{"compound": "hexagonal Ti₂NAs", "space_group": "P6₃/mmc, hexagonal", "method": "LDA", "density of states within about 0.2 eV of the Fermi level [states/eV per atom]": 0.381}
{"compound": "tetragonal Cs₂SeI₄", "space_group": "I4/mmm, tetragonal", "system": "+1.2% biaxial strain in the (001) plane", "method": "CHGNet 0.3.0+D3(BJ) (machine-learned potential)", "energy relative to the unstrained cell [meV/atom]": 0.300, "mean in-plane stress, positive in tension [GPa]": 0.110}
{"compound": "monoclinic ordered Mg₀.₅Cd₀.₅SiSbP", "space_group": "C2, monoclinic", "method": "PBEsol", "remark": "doubtful", "mean electronic relative permittivity": 13.10, "long-wavelength refractive index (mean over directions)": 3.620}
{"compound": "tetragonal La₂Co₂PbSi", "space_group": "P4mm, tetragonal", "method": "N12", "net magnetic moment [μB per atom]": 0.2}
{"compound": "hexagonal CaPtAs", "space_group": "P6̄m2, hexagonal", "method": "HSE06", "calculated band gap [eV]": 0.0, "experiment": "CaPtAs (I41md): band gap 0 eV (a metal, no gap)"}
{"compound": "tetragonal CaTaNO₂", "space_group": "P4mm, tetragonal", "method": "PBEsol", "remark": "doubtful", "hole mass (harmonic mean over directions) [m_e]": 0.567}
{"compound": "trigonal Pd₃MgIn₂", "space_group": "P3̄m1, trigonal", "method": "PBEsol", "volume [Å³ per atom]": 17}
{"compound": "Mn3Si", "space_group": "Fm-3m", "system": "-2.4% uniaxial strain along [001]", "method": "r2SCAN", "remark": "doubtful", "volume [Å³ per atom]": 11, "experiment": "unstrained Mn3Si (Fm-3m): volume 11.67 Å³/atom (diffraction)"}
{"compound": "orthorhombic ordered LaNiAs₀.₅Sb₀.₂₅P₀.₂₅", "space_group": "Imm2, orthorhombic", "method": "MACE-MPA-0 (machine-learned potential)", "elastic Debye temperature [K]": 288.0}
{"compound": "BaMgC2O6", "space_group": "R-3", "method": "HSE06", "formation energy [eV per atom]": -2.3, "experiment": "BaMgC2O6 (R-3c): formation enthalpy -2351 kJ/mol (298.15 K, temperature dependence of the solubility product)"}
{"compound": "HgSnS", "space_group": "Pmn21", "method": "r2SCAN", "volume [Å³ per atom]": 29}
{"compound": "orthorhombic ordered Sc₀.₄In₀.₆N", "space_group": "Imm2, orthorhombic", "method": "PBEsol", "remark": "without LO-TO splitting", "highest zone-center phonon frequency [cm⁻¹]": 618}